Calculated properties

r²SCAN predicts that tetragonal LiBaBi (P4/nmm, No. 129) has a formation energy from the elements of -1.04 eV atom⁻¹. vdW-DF3-opt2 gives tetragonal ZnCdGeSiAs4 (I-4, No. 82) an electronic DOS in a window of about ±0.4 eV centered on the Fermi energy of 0.181 states/eV per atom. PET-OMat-S+D3(BJ) (machine-learned potential) predicts that tetragonal BeO (P42/mnm, No. 136) (under biaxial strain of -1.2% in the (100) plane) has a cell volume per atom of 7.1 Å^3/atom. As measured, unstrained BeO (P42/mnm) has a volume of 6.97 Å³/atom (diffraction). r²SCAN gives tetragonal SiSe2 (P41212, No. 92) a cell volume per atom of 22.0 Å^3/atom. Measurements on SiSe2 (Ibam) find a volume of 28.28 Å³/atom (diffraction). GGA-PBEsol predicts that CaNi3ZnAl (P2/m) has a cell volume per atom of 14.5 Å^3/atom. r2SCAN+SOC predicts that trigonal ZrTiSe2Te2 (P3m1, No. 156) (remark: doubtful: it includes the strain energy of another functional's geometry) has a formation energy from the elements of -1.17 eV atom⁻¹. OFR2 gives orthorhombic W2Nb (Cmmm, No. 65) an electronic DOS in a window of about ±0.2 eV centered on the Fermi energy of 0.441 states/eV per atom. LAK predicts that cubic Y6LuScO2 (Fm-3m, No. 225) has a cell volume per atom of 24.8 Å^3/atom. OFR2 predicts that hexagonal Mn2Ge (P63/mmc, No. 194) (under biaxial strain of -1% in the (0001) plane) has an electronic DOS in a window of about ±0.2 eV centered on the Fermi energy of 0.737 states/eV per atom, a spin polarisation in the vicinity of the Fermi level of -15.85 %, a highest spin moment of any atom of 2.606 μB, an energy relative to the unstrained structure of 3.971 meV/atom and an average in-plane stress (tensile positive) of -4.673 GPa. PET-OMat-S (machine-learned potential) gives trigonal BaSb2O6 (P-31m, No. 162) a cell volume per atom of 16.4 Å^3/atom. As measured, it has a volume of 15.59 Å³/atom (294 K, diffraction). HSE predicts that MoIr3 (P63/mmc) (+2.4% biaxial strain in the (11-20) plane) has a lowest optical phonon frequency at Γ (imaginary shown as negative) of 93.77 1/cm. r²SCAN predicts that triclinic Mg6SO3Se2 (P1, No. 1) (at p = 3 GPa) has a static εr of 10.9. GGA-PBEsol predicts that monoclinic InAl3As3N (Pm, No. 6) has a lowest optical phonon frequency at Γ (imaginary shown as negative) of 33.62 1/cm. HSEsol predicts that AuPd2In (P4/mmm) has an electronic DOS in a window of about ±0.2 eV centered on the Fermi energy of 0.162 states/eV per atom and an average Fermi velocity of 7.298 10⁵ m/s. r²SCAN predicts that Cs4HFBr2 (P2/m) (remark: doubtful) has a mh* (harmonic average over directions) of 2.461 m0. GGA-PBEsol predicts that hexagonal ordered YTe0.5S0.5 (P63/mmc, No. 194) has a formation energy from the elements of -1.84 eV atom⁻¹. LDA gives ScPb2NbO6 (Amm2) (remark: doubtful) an electron band mass of 1.16 m0. LDA gives NaCl-type GaN (under biaxial strain of -1% in the (111) plane) (remark: doubtful: the pseudopotential, basis or grid may have caused an error; without LO-TO splitting) a highest optical phonon frequency at Γ of 339 1/cm. As measured, unstrained GaN (F-43m) has a highest zone-centre phonon of 552 cm⁻¹. GGA-PBEsol predicts that rhombohedral ordered Mg0.25Cd0.75S (R3m, No. 160) (-4.5% biaxial strain parallel to (10-10), zero out-of-plane strain) has an energy relative to the unstrained structure of 44.64 meV/atom and an average in-plane stress (tensile positive) of -7.151 GPa. HSE predicts that orthorhombic Ga3BP3Sb (Amm2, No. 38) has a theoretical Eg of 1.54 eV. GGA-PBEsol gives tetragonal NdOF (P4/nmm, No. 129) a cell volume per atom of 12.7 Å^3/atom. Experimentally, NdOF (R-3m) has a volume of 14.74 Å³/atom (diffraction). HSE gives Ag2ScInS4 (I-4) (+3.6% shear strain between [001] and [100]) a theoretical lowest direct bandgap of 2.673 eV. GGA-PBEsol predicts that tetragonal MoNi2Ga (P4/mmm, No. 123) has a resistivity–mean free path product in the basal plane of 6.295 10⁻¹⁶ Ω m², an out-of-plane (c-axis) ρλ product of 9.683 10⁻¹⁶ Ω m², a Hill-averaged Poisson ratio of 0.318, an isotropic aggregate VP of 5.940 km/s, a vt (polycrystal) of 3.071 km/s and a θD from elastic constants of 444.0 K. SG4 gives hexagonal BaCuSi (P-6m2, No. 187) an electronic DOS in a window of about ±0.2 eV centered on the Fermi energy of 0.773 states/eV per atom, an average Fermi velocity of 3.728 10⁵ m/s, a Drude plasma energy ħω_p averaged over directions of 4.283 eV, an in-plane Drude plasma frequency of 5.142 eV, an unscreened plasma frequency along c of 1.470 eV and a bulk resistivity × MFP, directional mean of 15.76 10⁻¹⁶ Ω m².